Simulation summary

According to r²SCAN, Ga2ZnSc3 (space group P4/mmm, #123) has a phonon-induced electrical resistivity parallel to the basal plane at room temperature of 20.46 μΩ cm, a c-axis electron-phonon resistivity at room temperature of 37.38 μΩ cm, an EPC constant λ of 0.176 and a conduction-electron mean free path at room temperature of 9.220 nm.
According to GGA-PBEsol, Ba4SbP (space group Cmcm) has a formation energy from the elements of -0.8 eV/atom.
At the AM05 level, NiCoRh8 (space group P2/m, #10) (remark: doubtful: it includes the strain energy of another functional's geometry) shows a formation energy from the elements of 0.0 eV/atom.
At the GGA-PBEsol level, AgCd2AlO4 (space group I-42m) shows a formation energy from the elements of -1.4 eV/atom.
According to vdW-DF-cx+SOC, RuNb2 (space group P-3m1, #164) has a D(E) averaged from about 0.2 eV below to about 0.2 eV above EF of 0.501 states/eV per atom.
According to GW (G0W0@r2SCAN), KBrCl2 (space group P63/mmc, #194) has a theoretical direct band gap of 5.852 eV.
At the r²SCAN level, W3Nb2Ta (space group P4/mmm, #123) shows a D(E) averaged from about 0.4 eV below to about 0.4 eV above EF of 0.704 states/eV per atom.
Measurements on unstrained SnO2 (rutile (cassiterite), P42/mnm) find a highest zone-centre phonon of 773 cm⁻¹ (Raman). At the r²SCAN level, alpha-PbO2-type SnO2 (space group Pbcn, #60) (+2.4% biaxial strain in the (001) plane) (remark: without LO-TO splitting) shows a highest phonon wavenumber at q = 0 (without LO–TO splitting) of 709 1/cm.
At the MACE-MPA-0 (machine-learned potential) level, K2CaTa2O7 (space group I4/mmm) shows a formation energy from the elements of -2.9 eV/atom.
At the PET-OMat-S (machine-learned potential) level, In2B2N2SbAs (space group Cm, #8) shows a polycrystalline shear modulus in the Voigt-Reuss-Hill approximation of 44.91 GPa, a polycrystalline Young's modulus (Hill) of 116.0 GPa, a Poisson's ratio (Voigt–Reuss–Hill average) of 0.291, a longitudinal acoustic velocity (polycrystalline average) of 5.051 km s⁻¹, a polycrystalline transverse sound velocity of 2.741 km s⁻¹ and a Debye temperature from elastic constants of 357.5 K.
At the r²SCAN level, TiPH (space group F-43m, #216) (remark: doubtful) shows a lowest q = 0 optical phonon frequency ν_opt (minus sign if imaginary) of -501.8 1/cm.
According to PET-OMat-S (machine-learned potential), Ti2TaN3 (space group Immm) has a lowest q = 0 optical phonon frequency ν_opt (minus sign if imaginary) of 72.09 1/cm.